DFT results

SevenNet-0 (machine-learned potential) gives HfZrSi2O8 [#12] a volume of 14.0 Å³/atom. DFT-PBEsol gives CoAuCu2Sn4 [P2/m] (-3% biaxial strain in the (001) plane) a volume of 18.3 Å³/atom. DFT-r2SCAN gives MnPtGe [P42/mmc] a volume of 17.8 Å³/atom. DFT-PBE predicts that LaTiSi [#109] has a volume of 24.4 Å³/atom. DFT-PBE predicts that RbNi2As2 [#139] has a volume of 22.2 Å³/atom. GFN1-xTB (tight binding) gives InGa4As5 [#44] a volume of 24.2 Å³/atom. PET-MAD-S 1.6+D3(BJ) (machine-learned potential) predicts that BaCl2 [#189] has a volume of 28.9 Å³/atom. Experimentally, BaCl2 (Fm-3m) has a volume of 32.95 Å³/atom (diffraction). DFT-PBEsol predicts that Zr2Hf3 [#166] has a volume of 21.5 Å³/atom. DFT-PBE predicts that cubic CsPbBr3 has a volume of 43.4 Å³/atom. Experiment gives it a volume of 40.45 Å³/atom (diffraction). SevenNet-0 (machine-learned potential) gives La2MnCoSi2 [#115] a volume of 20.5 Å³/atom. EAM (force field) predicts that CoCu [R-3m] (at 10 GPa) has a volume of 10.8 Å³/atom. DFT (LDA) gives SiSe2 [P-3m1] a volume of 20.5 Å³/atom. Experimentally, SiSe2 (Ibam) has a volume of 28.25 Å³/atom (diffraction). PET-OMat-S (machine-learned potential) gives AgCrSe2 [#160] ((11-20) plane strained biaxially by -1.5%) a volume of 21.2 Å³/atom. When unstrained AgCrSe2 (R3m) is measured, the volume is 20.66 Å³/atom (4 K, diffraction). DFT-PBEsol predicts that double perovskite Cs2KInF6 has a volume of 19.6 Å³/atom. Stillinger-Weber (force field) predicts that HgZnS2 [#160] ((11-20) plane strained biaxially by -2.4%) has a volume of 21.8 Å³/atom. DFT-PBEsol predicts that BaLiTeF [#129] ((110) plane strained biaxially by -0.8%) has a volume of 23.8 Å³/atom. DFT-PBEsol predicts that Mg2Si [Fm-3m] has a volume of 21.2 Å³/atom. As measured, it has a volume of 21.34 Å³/atom (diffraction). DFT-r2SCAN gives TiSi2O6 [#21] a volume of 15.6 Å³/atom. DFT-PBE gives BeCd2HgTe4 [#6] a volume of 32.5 Å³/atom. DFT (LDA) gives Ta2O5 [#65] ((001) plane strained biaxially by -0.8%) a volume of 13.4 Å³/atom. As measured, unstrained Ta2O5 (Pmmm) has a volume of 12.73 Å³/atom (diffraction). GFN1-xTB (tight binding) predicts that 4H-SiC [P63mc] (+1.5% biaxial strain in the (0001) plane) has a volume of 11.6 Å³/atom. Experiment gives unstrained SiC (R3m) a volume of 10.33 Å³/atom (diffraction). DFT-PBEsol predicts that Cu2Ti3TeP6O24 [#146] ((0001) plane strained biaxially by -3%) (remark: doubtful: the cell isn't fully relaxed) has a volume of 12.3 Å³/atom. Buckingham (force field) gives TiO2(B) a volume of 11.9 Å³/atom. When TiO2 (P42/mnm) is measured, the volume is 10.41 Å³/atom (diffraction). DFT (LDA) gives ZnSiN2 [#156] a volume of 10.2 Å³/atom.